Sn₂Ge₂SeSTe₂ (space group Pc), 2/2 SL; DFT (r2SCAN); heat of formation -0.21 eV/atom
cesium zinc phosphide (CsZnP) (space group P6₃/mmc); SCAN+rVV10; heat of formation -0.51 eV/atom
Sr₄BiSbBr₂ (space group P2₁/m), 2/2 SL; hybrid DFT (HSE06); theoretical density 4.612 g/cm3; mean nearest-neighbor separation 3.295 Å; length of lattice vector a 9.330 Å; b 4.833 Å; c-axis lattice parameter 13.45 Å; conventional unit-cell parameter β 92.94 deg
Ca₆SiGeO₂ (space group P4/mmm), 2/2 SL; MS1; mean atomic volume 21.4 Å3/atom
CrFeSiGe (space group P4/nmm), 1 + 1 superlattice; rSCAN; calculated Eg 0.00 eV
La₂ZrTiSiGe (space group P222), 2/2 SL; PBEsol+DMFT; calculated Eg 0.00 eV
K2BiSbS2Te2 (space group P21/m), 2 + 2 superlattice; DFT (PBEsol); heat of formation -0.64 eV/atom
intermetallic Ti₁₀VCr (space group P6̄2m), 1/1 SL; DFT (r2SCAN); theoretical density 4.753 g/cm3; mean nearest-neighbor separation 2.837 Å; length of lattice vector a 5.050 Å; c-axis lattice parameter 9.200 Å; mean V–neighbor distance (12 nearest neighbors) 2.870 Å; mean Cr–neighbor distance (12 nearest neighbors) 2.877 Å
Ti₂Mo₂S₅Se₃ (space group Cm); rev-vdW-DF2; mean atomic volume 19.1 Å3/atom
Ti2WAl2Ga (space group C2/m); rMS-RPBEl; heat of formation -0.27 eV/atom
Zr₂SiGe₃ (space group Amm2); BEEF-vdW (remark: doubtful: it includes the strain energy of another functional's geometry); heat of formation -0.29 eV/atom
intermetallic Ti₂Co₄CuRh (space group P4/mmm), 1/1 SL; TM (remark: doubtful: it includes the strain energy of another functional's geometry); heat of formation -0.28 eV/atom
intermetallic Pt₅Sn (space group Cmmm); PET-OMat-S (machine-learned potential); heat of formation -0.23 eV/atom
intermetallic Rh₂Cu₃Ni₃ (space group Pmmm), 1/1 SL; PBEsol+DMFT; largest local d moment surviving at long times in the paramagnet 0.293 μ_B; maximum instantaneous local moment of a d shell 1.191 μ_B; quasiparticle mass renormalisation 1.680
AgGa₃P₂Se₂ (space group P4̄m2); DFT (r2SCAN); electron effective mass 0.11 mₑ
copper nickel indium antimonide (Cu₂Ni₂InSb) (space group P4̄m2), 2/2 SL; vdW-DF-cx; heat of formation 0.08 eV/atom
B82-Zr₂Al (space group P6₃/mmc); rVV10; D(E) averaged from about 0.4 eV below to about 0.4 eV above EF 0.963 states/eV per atom
CuAl2-type AgIn₂; DFT (PBEsol); heat of formation -0.05 eV/atom
intermetallic Sc₃Ru₂Fe (space group P4/mmm); DFT (r2SCAN); calculated Eg 0.00 eV
AgPtCu2 (space group P2/c), 4 + 4 superlattice; EAM (force field); mean atomic volume 13.8 Å3/atom
lithium lutetium palladium silicide (LiLuPdSi) (space group F4̄3m); PBEsol+DMFT; largest local d moment surviving at long times in the paramagnet 0.003 μ_B; maximum instantaneous local moment of a d shell 0.787 μ_B
intermetallic Hf₂CuPd (space group P4mm), 1/1 SL; DFT (PBEsol); heat of formation -0.43 eV/atom
lutetium selenide (LuSe) (space group P6₃/mmc); DFT (PBEsol); heat of formation -1.64 eV/atom
RbCsKCu₃P₂ (space group R3m), 1/1 SL; DFT (r2SCAN); heat of formation -0.38 eV/atom
tungsten manganese oxide (WMnO₄) (space group Cmcm); hybrid DFT (HSE06) (remark: not the ground state); calculated Eg 3.74 eV
intermetallic Ti₆AlSn (space group P6̄m2), 1/1 SL; PET-MAD-S 1.6 (machine-learned potential); mean atomic volume 17.4 Å3/atom
sodium strontium sulfide (Na₂SrS₂) (space group P3̄m1); SCAN0; calculated Eg 4.95 eV
intermetallic Fe₆RuIr (space group P6̄m2), 1/1 SL; DFT (PBEsol); D(E) averaged from about 0.4 eV below to about 0.4 eV above EF 1.199 states/eV per atom
MgAlGaSe4 (space group P222), 1 + 1 superlattice; TM (remark: doubtful: it includes the strain energy of another functional's geometry); heat of formation -0.86 eV/atom
Ge₂SeTe, sheet, 2L, θ = 180°, Se atop Te; LDA (VWN); calculated Eg 0.00 eV
barium zinc oxide (BaZnO₂) (space group R3̄m); rSCAN; mean atomic volume 22.4 Å3/atom [measured: BaZnO2 (P3121): volume 17.00 Å³/atom (diffraction)]
FePtNi (space group P-6m2); MACE-MPA-0 (machine-learned potential); mean atomic volume 13.1 Å3/atom